First-principles data

LiCaFeO3 (lithium calcium iron oxide) in C2, No. 5 by HSE06 (remark: doubtful) -> electron band mass 2.30 m_0
Cu2Zn3Ga3 in R32 by PET-OMAD-S (machine-learned potential) -> V/N 14.2 Å^3/atom
Ti6CSe2 in C2/m, No. 12, -2.4% equibiaxial strain in (001) by r2SCAN -> distance from Ti to its farthest first-shell neighbor 2.683 angstrom, lattice strain perpendicular to the (001) planes 2.252 %
Pb3SnTe4 (lead tin telluride) in C2/m, No. 12 by r2SCAN -> shortest Te–X distance (X in the first shell) 3.203 angstrom, distance from Te to its farthest first-shell neighbor 3.276 angstrom
Sc8AlInBi2N4 in Imm2, No. 44, +1% equibiaxial strain in (001) by HSE06 -> near-Fermi-level density of states (DOS, window half-width ≈ 0.4 eV) 0.394 states/eV per atom
intermetallic Sc4PdCu2Ga in R-3m, No. 166 by LDA (VWN) -> near-Fermi-level density of states (DOS, window half-width ≈ 0.2 eV) 0.774 states/eV per atom
Ca5Bi2O2 (calcium bismuth oxide) in P4/mmm, No. 123 by HSE06 -> calculated smallest direct gap 1.359 eV, median optical transition energy 4.620 eV
InGaAsSb in P4/mmm, No. 123 by r2SCAN -> V/N 23.6 Å^3/atom
Y2Se3 in P-3m1, +0.75% shear strain between [1-100] and [0001] by HISS -> threshold energy for strong absorption (10 per micrometer) 3.038 eV, 589 nm reflectivity 25.66 %, real refractive index (589 nm) 3.054, extinction coefficient k at 589 nm 0.000, real refractive index (193 nm) 2.230, extinction coefficient k at 193 nm 2.115
LaTiP2 (lanthanum titanium phosphide) in R-3m, No. 166 by r2SCAN+rVV10 -> near-Fermi-level density of states (DOS, window half-width ≈ 0.2 eV) 0.538 states/eV per atom, average band velocity magnitude at EF 4.248 10⁵ m/s
MoRu3Si2 (molybdenum ruthenium silicide) in P4/mmm, No. 123 by LDA -> V/N 12.7 Å^3/atom
manganese diselenide in P-3m1, No. 164, 120° spin spiral by LDA -> calculated energy gap 0.00 eV
CuHgAlSe3 (copper mercury aluminum selenide) in Cm, No. 8 by HSE06 -> calculated smallest direct gap 0.932 eV
intermetallic IrAg7 in Fm-3m, No. 225, at 9 GPa by LDA -> near-Fermi-level density of states (DOS, window half-width ≈ 0.2 eV) 0.402 states/eV per atom
Ru7Pt in P4/mmm by r2SCAN (remark: doubtful) -> real refractive index (589 nm) 3.564
intermetallic FeRh2Ga3 in P4/mmm, No. 123, keeping the FeRh2Al3 lattice by PET-OMat-S (machine-learned potential) -> compression modulus 209 GPa
Pt3Se4Te2 in Cm, No. 8, at 3 GPa by r2SCAN+D3(BJ) -> V/N 20.8 Å^3/atom
MnPd4CuGa2 in P4/mmm, at 3 GPa by v2-sregTM -> near-Fermi-level density of states (DOS, window half-width ≈ 0.4 eV) 0.388 states/eV per atom, max. atomic spin moment ms 3.782 μ_B
SnGe3STeSe2 in Amm2, No. 38 by PET-MAD-S 1.6 (machine-learned potential) -> ω_max(Γ) of the simulation cell 232.9 cm^-1
Mg6SnO8 in Fm-3m by r2SCAN -> Hill shear modulus 102.5 GPa, Hill Young's modulus EH 247.8 GPa, c11 243.9 GPa, c12 90.82 GPa, c44 124.6 GPa
C18H16N2O4 in P-1, at 1.5 GPa by rVV10 (remark: without LO-TO splitting) -> highest phonon wavenumber at q = 0 (without LO–TO splitting) 3141 cm^-1
RuGe4 in P3121 by PBEsol -> compression modulus 113 GPa
Pt2NiCuAl6 in P3m1 by PBEsol -> formation energy per atom -0.70 eV per atom
ZrPt3 in Pm-3m, on the lattice of LaPt3 by OFR2 -> near-Fermi-level density of states (DOS, window half-width ≈ 0.2 eV) 0.274 states/eV per atom, average band velocity magnitude at EF 2.688 10⁵ m/s
intermetallic Cr4Mo in R-3m, No. 166 by HSE06 (remark: doubtful: the reference from which the result counts may be unsound) -> formation energy per atom 0.90 eV per atom
Mo3GaC2 (molybdenum gallium carbide) in P6_3/mmc, No. 194 by HSE03 -> near-Fermi-level density of states (DOS, window half-width ≈ 0.4 eV) 0.575 states/eV per atom
FeCu3 in I4/mmm by HSE06 -> V/N 12.5 Å^3/atom
CsK2AsO4 in I-42m, No. 121, uniaxial strain ∥ [110]: -0.5% by HSE06 -> average Poisson strain 0.253 %
intermetallic NiAu in R-3m, No. 166 by LDA -> magnetization M 0.18 μ_B/atom
AlB2-type chromium diboride in P6/mmm, No. 191 by r2SCAN+rVV10 (remark: doubtful) -> compression modulus 253 GPa [observed: bulk modulus 228 GPa]
NbVBr6 (niobium vanadium bromide) in Fm-3m, No. 225, at 3 GPa by SCAN -> calculated energy gap 0.00 eV
ZnTi2Te4 (zinc titanium telluride) in C2/m, No. 12 by r2SCAN -> compression modulus 51 GPa